At the DFT-PBE level, Pb₂ZrTiO₆ (Amm2) (remark: doubtful) shows an average electron effective mass of 0.52 m_0.
At the DFT (LDA) level, ZnTe ((001)-plane biaxial strain: +1.2%) shows an average electron effective mass of 0.08 m_0. As measured, unstrained ZnTe (F-43m) has an electron mass of 0.13 m_e.
At the DFT (LDA) level, Ni7Si4 (P-6m2) (-0.5% biaxial strain in the (0001) plane) shows a DOS near EF (about ±0.4 eV) of 0.458 states/eV per atom, an elastic strain energy of 0.836 meV atom⁻¹ and a mean in-plane stress (negative in compression) of -2.587 GPa.
According to PET-OMat-S (machine-learned potential), TaNbMo₂Co₁₂ (P6̄m2) (remark: without LO-TO splitting) has a maximum zone-center phonon frequency (no LO-TO splitting) of 290 cm-1.
According to DFT-PBEsol, Ta2O5 (Pmmn) (+1.5% uniaxial strain along [001]) (remark: doubtful) has a harmonic mean of the directional hole effective masses of 2.308 m_0.
At the DFT-r2SCAN level, Y₂OTe₂ (P6̄m2) (-2% [0001] uniaxial strain) shows a mean transverse normal strain of 0.280 %.
At the PET-OMat-S (machine-learned potential) level, TiCoAl4 (R-3m) shows a mean atomic volume of 17.4 Å^3/atom.
According to PET-MAD-S 1.6+D3(BJ) (machine-learned potential), M'-YTaO4 (P2/c) (-2.4% biaxial strain in the (001) plane) has an elastic strain energy of 13.45 meV atom⁻¹ and a mean in-plane stress (negative in compression) of -7.773 GPa.
According to DFT-r2SCAN, InGa₄Sb₅ (Imm2) (remark: doubtful: it includes the strain energy of another functional's geometry) has a formation energy of -0.22 eV/atom.
According to DFT-PBEsol, α-MnTe ((0001)-plane biaxial strain: -1%) (remark: doubtful) has a DOS near EF (about ±0.2 eV) of 0.151 states/eV per atom.
At the SevenNet-l3i5+D3(BJ) (machine-learned potential) level, Cd₅HgSe₆ (Cm) (-1.2% [100] uniaxial strain) shows a mean atomic volume of 28.8 Å^3/atom.
At the PBE+D3 level, In₃Ga₂P₄As (R3m) (under 8 GPa pressure) shows a mean atomic volume of 22.4 Å^3/atom.
At the DFT (LDA) level, MgHgS₂ (R3m) shows a bulk modulus of 63 GPa.
According to DFT-PBEsol, 27R-SiC (+3.6% [11̄00] uniaxial strain, lateral dimensions fixed) has an average nearest-neighbor distance of 1.899 Å, a shortest Si nearest-neighbour distance of 1.896 Å and a maximum first-shell Si–neighbour separation r_max of 1.930 Å.
According to MS2, Cs2AuF4 (I4/mmm) (remark: doubtful: it includes the strain energy of another functional's geometry) has a formation energy of -1.91 eV/atom.
At the DFT-r2SCAN level, Ba₃ZrTi₂O₉ (Pmm2) (under 3 GPa pressure) shows a mean atomic volume of 13.4 Å^3/atom.
According to DFT (LDA), tetragonal TlS (I4/mcm) (remark: doubtful) has a C44 of 11.76 GPa, an isotropic Poisson ratio (VRH) of 0.316, a polycrystalline longitudinal sound velocity of 2.674 km s⁻¹, a vt (polycrystal) of 1.386 km s⁻¹ and a Debye temperature (elastic) of 159.7 K.
At the DFT-HSE06 level, Ge₂SbAlTe₅ (P3m1) shows a calculated minimum direct band gap of 0.750 eV.
According to PET-OMat-S+D3(BJ) (machine-learned potential), Bi₂Sb₂Se₃Te₃ (Cm) has a bulk modulus of 32 GPa.
According to DFT-PBEsol, ZrCd2 (I4/mmm) has a density of 8.556 g/cm^3, an average nearest-neighbor distance of 3.035 Å, an a of 3.101 Å, a c of 12.76 Å and a Cd-site bond length averaged over the 10 nearest neighbours of 3.056 Å.
At the DFT-PBE level, CoNi3Si8 (Pm-3m) (-1% biaxial strain in the (111) plane) shows an elastic strain energy of 2.834 meV atom⁻¹ and a mean in-plane stress (negative in compression) of -3.383 GPa.
According to AM05, alpha-quartz SiO2 (P3221) (+1% uniaxial strain along [1-100]) has a mean atomic volume of 13.5 Å^3/atom. Measurements on unstrained SiO2 (P3221) find a volume of 13.03 Å³/atom (diffraction).
According to DFT-PBE, GaB₂N₂P (P3m1) (in the AlB₂N₂P lattice) has a harmonic mean of the directional hole effective masses of 0.383 m_0, a Voigt–Reuss–Hill shear modulus of 134.4 GPa, a Young's modulus (Voigt–Reuss–Hill average) of 336.9 GPa, a C11 of 379.3 GPa and a C12 of 165.2 GPa.
At the GLLB-SC level, Ba₂ZrTiO₆ (Pmm2) (under 6 GPa pressure) (remark: doubtful) shows an average electron effective mass of 1.44 m_0.